Computed values

crystal  space group  case  method  volume [Å³ per atom]  lab value
CuAu-I ordered InGaAs2  P-4m2  -  DFT-r2SCAN  26  -
SeVO4F  C2/c, monoclinic  -  PBE+U  14  -
Pd2SrAs2  I4/mmm, tetragonal  -  DFT-r2SCAN  20  -
wurtzite InN  P6_3mc, hexagonal  -0.5% [0001] uniaxial strain  PET-MAD-S 1.6 (machine-learned potential)  16  unstrained InN (P63mc): volume = 15.39 Å³/atom (diffraction)
Al4CoIr  P4/mmm, tetragonal  -  DFT-r2SCAN  16  -
Sn  Fm-3m, cubic  -  GFN1-xTB (tight binding)  20  Sn (I41/amd): volume = 27.05 Å³/atom (diffraction)
ordered CuSn0.5Ge0.5O3  R3, rhombohedral  -  MACE-MPA-0 (machine-learned potential)  11  -
Mn5MgS3Se3  P3m1, trigonal  -  DFT-PBE  24  -